GaAl4As5 (space group R3m) / DFT (PBEsol) / volume: 22.9 Å³ per atom
wurtzite InP (space group P63mc) / DFT-LDA / volume: 25.1 Å³ per atom; vs measured: InP (F-43m): volume 25.27 Å³/atom (diffraction)
B4 MgO / DFT-LDA / volume: 11.7 Å³ per atom; vs measured: MgO (Fm-3m): volume 9.35 Å³/atom (300 K, diffraction)
AlB$_5$N$_6$ (space group R32), -0.8% uniaxial strain parallel to [11-20] / MACE-MPA-0+D3(BJ) (machine-learned potential) / volume: 9.3 Å³ per atom
ordered PbZr$_{0.5}$Ti$_{0.5}$O$_3$ (space group P4mm), (001) in-plane biaxial strain of +1.2% / DFT-LDA / volume: 13.1 Å³ per atom
Ti$_4$CrN$_5$ (space group R-3m) / MACE-MPA-0 (machine-learned potential) / volume: 9.3 Å³ per atom
B1 PbSe / DFT (PBEsol) / volume: 28.4 Å³ per atom; vs measured: volume 28.67 Å³/atom (298 K, diffraction)
GaBNAs (space group P3m1) / rev-vdW-DF2 / volume: 14.2 Å³ per atom
ordered Cd$_{0.5}$Hg$_{0.5}$S$_{0.875}$Se$_{0.125}$ (space group Pm), (001) in-plane biaxial strain of -0.5% / DFT (PBEsol) / volume: 25.4 Å³ per atom
ZrTe$_2$ (space group P-3m1), (0001) in-plane biaxial strain of -1% / PBE+D3(BJ) / volume: 27.6 Å³ per atom
rutile (TiO$_2$) / DFT (PBEsol) / volume: 10.4 Å³ per atom; vs measured: volume 10.40 Å³/atom (diffraction)
HfZr2Nb2C2N3 (space group Imm2) / MACE-MPA-0 (machine-learned potential) / volume: 11.9 Å³ per atom
ScBN$_2$ (space group C2/m), (001) in-plane biaxial strain of -1.2% / SevenNet-l3i5 (machine-learned potential) / volume: 9.5 Å³ per atom
ThGa (space group Cmcm) / DFT (PBEsol) / volume: 24.7 Å³ per atom; vs measured: ThGa (Pnma): volume 25.58 Å³/atom (diffraction)
ordered GaAs$_{0.25}$Sb$_{0.75}$ (space group Amm2) / DFT (PBEsol) / volume: 27.0 Å³ per atom
GaBSb$_2$ (space group R3m) / DFT (r2SCAN) / volume: 23.4 Å³ per atom